Simulation summary

Compound & Space group & System & experimental value & Theory & Remark & Volume [Å³/atom] \\
\hline
MnAl$_6$ & Cmcm, No. 63 & -0.75% uniaxial strain along [001] & - & TM & - & 15 \\
ZrCu$_4$Zn & F$\bar{4}$3m, No. 216 & - & - & HSE12 & - & 14 \\
CaZnSSe & P6$_3$mc, No. 186 & - & - & PBEsol & - & 26 \\
Cs2RbNbOF5 & I4mm & +2% biaxial strain in the (100) plane & - & PBEsol & - & 21 \\
C$_4$Br$_2$F$_6$Te & C2/c, No. 15 & at 3 GPa & - & HSE06+D3 & - & 16 \\
CN$_2$OSe$_2$ & P2$_1$2$_1$2$_1$, No. 19 & at 4 GPa & - & r2SCAN+D3(BJ) & - & 15 \\
Pt$_3$Cu$_4$ & R3m, No. 160 & +1.5% biaxial strain in the (10-10) plane & - & PET-OMAD-S (machine-learned potential) & - & 13 \\
CaCdC$_2$O$_6$ & R$\bar{3}$, No. 148 & - & - & rVV10 & - & 12 \\
SrAg$_2$GeS$_2$Se$_2$ & P1, No. 1 & - & - & HSE06 & - & 24 \\
ZnSnAsP & I2$_1$2$_1$2$_1$, No. 24 & +1.2% uniaxial strain along [100] & - & r2SCAN & - & 24 \\
CrRh$_{12}$Zn$_3$ & P4/mmm, No. 123 & - & - & PBEsol & - & 13 \\
LaNi$_2$Ge & Cmcm, No. 63 & +0.8% biaxial strain in the (001) plane & - & CHGNet 0.3.0 (machine-learned potential) & - & 18 \\
Mg3Sn2S2Te3 & R3m & - & - & PBEsol & - & 25 \\
naphthalene (C$_{10}$H$_8$) & - & at 0.5 GPa & C10H8 (P21/c) at ambient pressure: volume = 10.22 Å³/atom (173 K, diffraction) & rVV10 & - & 9 \\
Heusler Ni$_2$FeAl & - & - & - & TM & - & 11 \\
Yb$_2$AgAuIn$_4$ & Amm2, No. 38 & +3% uniaxial strain along [010] & - & MACE-MPA-0 (machine-learned potential) & - & 25 \\
Au$_2$HgSnS$_2$Te$_2$ & Fmm2, No. 42 & - & - & r2SCAN+D3(BJ) & - & 28 \\
CBr$_4$ & C2/c, No. 15 & - & - & r2SCAN+rVV10+SOC & - & 29 \\
Fr$_3$HBr$_2$ & P$\bar{3}$m1, No. 164 & - & - & HSE06 & - & 47 \\
ordered AlP$_{0.125}$As$_{0.625}$Sb$_{0.25}$ & R3m, No. 160 & - & - & HSE06 & - & 24 \\
Rb₂UBr₆ & Fm3̄m & +4.5% biaxial strain in the (001) plane & - & PBEsol & - & 37 \\
UCoSb & F$\bar{4}$3m, No. 216 & - & - & BEEF-vdW & doubtful & 21 \\
ordered GeSe$_{0.6}$Te$_{0.4}$ & C2/m, No. 12 & at 1.5 GPa & - & PBEsol & - & 23 \\
La$_2$Pd$_4$Al$_3$Si & P$\bar{4}$m2, No. 115 & +1.6% biaxial strain in the (100) plane & - & r2SCAN+SOC & - & 20 \\
Na$_2$TeF$_6$ & P$\bar{3}$1m, No. 162 & P-31m order with 33% unlike pairs & - & PBEsol & - & 13 \\
Ga$_5$N$_2$Sb$_3$ & R3m, No. 160 & - & - & PET-OMat-S (machine-learned potential) & - & 22 \\
Au$_3$AgIn$_3$Sb$_2$ & C222$_1$, No. 20 & - & - & HSE06 & - & 24 \\
NiCo$_6$Pt & P$\bar{6}$m2, No. 187 & - & - & MACE-MPA-0 (machine-learned potential) & - & 12 \\
Sc2Ge2Se7 & C2/m & - & - & r2SCAN & - & 27 \\
FeSeO & P21/c & at 15 GPa & - & PBEsol & - & 11 \\
TiWS3Se & R3m & - & - & r2SCAN+D3(BJ) & - & 19 \\
C$_6$H$_{10}$O$_3$ & P3$_2$, No. 145 & - & volume = 8.81 Å³/atom (180 K, diffraction) & optB88-vdW & - & 8 \\